First-principles data

rock-salt scandium monosulphide, (001) biaxial strain, ε = +2%
functional: DFT (LDA)
average volume per atom: 17.1 Å³ per atom
measured: unstrained ScS (Fm-3m): volume 17.23 Å³/atom (diffraction)

Eu$_2$LiNa$_3$Si$_8$ in Ima2
functional: PBE+U
average volume per atom: 23.5 Å³ per atom

CGeSi$_2$ in R3m, (0001) biaxial strain, ε = +0.8%
functional: PET-OMat-S (machine-learned potential)
average volume per atom: 15.5 Å³ per atom

GaAlO3 in Cm
functional: PET-OMat-S (machine-learned potential)
average volume per atom: 10.3 Å³ per atom

CHf$_2$MoN$_2$ in P3m1, (0001) biaxial strain, ε = -0.5%
functional: DFT-PBEsol
average volume per atom: 11.1 Å³ per atom

Co$_3$Pd in C2/m, (001) biaxial strain, ε = +1.5%
functional: DFT-PBEsol
average volume per atom: 11.8 Å³ per atom

ordered Ta$_{0.5}$Nb$_{0.5}$Al$_3$ in Cmmm, (010) biaxial strain, ε = -0.75%
functional: MACE-MPA-0 (machine-learned potential)
average volume per atom: 15.1 Å³ per atom

SSeW in R3m, at 1 GPa
functional: GFN1-xTB (tight binding)
average volume per atom: 17.4 Å³ per atom